Simulation summary

formula, symmetry, theory, remark, result, measured
Cr3Si, Pm-3n, DFT-r2SCAN, -, largest atomic magnetic moment 1.01 Bohr magnetons; spontaneous magnetization 0.00 T; abs((N_↑ − N_↓)/(N_↑ + N_↓)) at EF 0.00 %; magnetic energy difference ΔE = E_other − EFM (lowest-energy other order) -8 meV per magnetic atom, -
spinel MnCr2S4, -, DFT-r2SCAN, -, largest atomic magnetic moment 4.15 Bohr magnetons; spontaneous magnetization 0.54 T; magnetic energy difference ΔE = E_other − EFM (lowest-energy other order) -6 meV per magnetic atom, "ordered moment = 4.7 μB (powder, for Mn, 4.2 K, neutron diffraction), saturation moment per atom = 0.1857 μB (powder, 4.2 K, magnetisation)"
ZrTiPd, Amm2, DFT-r2SCAN, the magnetic order is undecided, largest atomic magnetic moment 0.37 Bohr magnetons; spontaneous magnetization 0.06 T; abs((N_↑ − N_↓)/(N_↑ + N_↓)) at EF 2 %; magnetic energy difference ΔE = E_other − EFM (lowest-energy other order) 1 meV per magnetic atom, -
Cu3In3O8, P-1, r²SCAN+rVV10, -, largest atomic magnetic moment 0.64 Bohr magnetons; spontaneous magnetization 0.00 T; magnetic energy difference ΔE = E_other − EFM (lowest-energy other order) -33 meV per magnetic atom, -